First-principles data

| Crystal | Space group | Case | experiment | Theory | Remark | Result |
|---|---|---|---|---|---|---|
| RuPt3 | Pmmm | - | - | PET-OMAD-S (machine-learned potential) | without LO-TO splitting | highest optical phonon frequency at Γ 200 cm⁻¹ |
| arsenic(III) selenide (As2Se3) | C2/m | -1.5% [010] uniaxial strain, lateral dimensions fixed | - | MACE-MPA-0+D3(BJ) (machine-learned potential) | - | lowest zone-center optical phonon frequency (negative if imaginary) 47.83 cm⁻¹ |
| cristobalite-type germanium oxide | P4_12_12 | +3% equibiaxial strain in (110) | unstrained GeO2 (P42/mnm): volume = 9.21 Å³/atom (diffraction) | DFT (LDA) | - | V/N 14.3 Å³/atom |
| Be2 Mg1 Se4 Zn1 | P-42m | - | - | DD-RSH-CAM | - | calculated VBM–CBM gap 4.13 eV |
| NaAg2AlCl6 | R3 | - | - | PET-OMat-S (machine-learned potential) | - | E_form -1.29 eV atom⁻¹ |
| Au4 Ga1 In2 La2 Zn1 | C222 | - | - | hybrid DFT (HSE06) | - | calculated VBM–CBM gap 0.00 eV |
| Ca1 I4 Li2 | C2/m | - | - | DFT-PBEsol | without LO-TO splitting | highest optical phonon frequency at Γ 316 cm⁻¹ |
| Al1 Cu2 Zr1 | P6_3/mmc | - | - | MACE-MPA-0 (machine-learned potential) | - | bulk elastic modulus 129 GPa |
| Hg1 Mg2 Zr2 | I4/mmm | - | - | PET-OMat-S (machine-learned potential) | - | E_form -0.05 eV atom⁻¹ |
| Al2 Fe3 Sn1 | P-3m1 | - | - | DFT (LDA) | - | magnetic moment per atom 0.19 Bohr magnetons per atom |
| Ta2AgPdAl2 | C2/m | on the lattice of Ta2CuPdAl2 | - | SevenNet-l3i5 (machine-learned potential) | - | lowest zone-center optical phonon frequency (negative if imaginary) 58.86 cm⁻¹ |
| Au4AgIn | C2/m | - | - | DFT (LDA) | - | V/N 17.2 Å³/atom |
| silver aluminum ditelluride (AgAlTe2) | P-4m2 | - | - | SG4 | doubtful | mean electronic dielectric constant ε_∞ 9.517; zero-frequency electronic refractive index (directional average) 3.085 |
| Na1 Sb1 Se2 | R-3m | -0.75% equibiaxial strain in (11-20) | - | DFT (r2SCAN) | - | ΔE vs. the undeformed cell 0.747 meV per atom; avg. in-plane stress (+ = tension) -0.626 GPa |
| zinc blende lead sulphide | - | - | PbS (Fm-3m): volume = 25.86 Å³/atom (120 K, diffraction) | hybrid DFT (HSE06) | - | V/N 36.1 Å³/atom |
| Cd1 Hg4 S8 Zn3 | P3m1 | - | - | Stillinger-Weber (force field) | without LO-TO splitting | highest optical phonon frequency at Γ 446 cm⁻¹ |
| rhombohedral KNbO3 | R3m | +0.5% biaxial strain in the (10-10) plane | - | DFT (r2SCAN) | - | lowest zone-center optical phonon frequency (negative if imaginary) 178.9 cm⁻¹ |
| ordered MgSe0.25Te0.75 | I-42m | under biaxial strain of +1.6% in the (001) plane, other dimensions fixed | - | r2SCAN+D4 | - | mean electronic dielectric constant ε_∞ 4.816; zero-frequency electronic refractive index (directional average) 2.195; refractive index difference n_e − n_o -0.003 |
| In2 Ti2 Zn1 Zr1 | I4/mmm | - | - | PET-OMat-S (machine-learned potential) | - | arithmetic mean of the Voigt and Reuss shear moduli 42.89 GPa; VRH Young's modulus 111.7 GPa; maximum phonon frequency at Γ (simulation cell) 242.0 cm⁻¹; mixing energy relative to Zr3ZnIn2 and Ti3ZnIn2 in the P4/mmm structure 4.305 meV per atom; polycrystalline Poisson's ratio ν (Hill average) 0.302; longitudinal acoustic velocity (polycrystalline average) 4.644 km s⁻¹ |
| N4 Nb1 V2 Zr1 | P4/mmm | - | - | DFT (r2SCAN) | not the ground state | magnetic moment per atom 0.50 Bohr magnetons per atom |
| Gd6 O12 Te1 | R-3 | - | - | SOGGA11 | - | V/N 14.6 Å³/atom |
| palmierite-type barium orthovanadate | - | -1.5% equibiaxial strain in (0001) | - | DFT (r2SCAN) | - | ΔE vs. the undeformed cell 2.970 meV per atom; avg. in-plane stress (+ = tension) -2.042 GPa |
| MgSiO3 | C2/m | - | - | LAK | - | effective mass of electrons 0.44 m_0 |
| wurtz-stannite Ag2CdSiS4 | - | - | band gap = 2.56 eV (powder, diffuse reflectance) | hybrid DFT (HSE06) | - | calculated E_g (direct) 2.247 eV |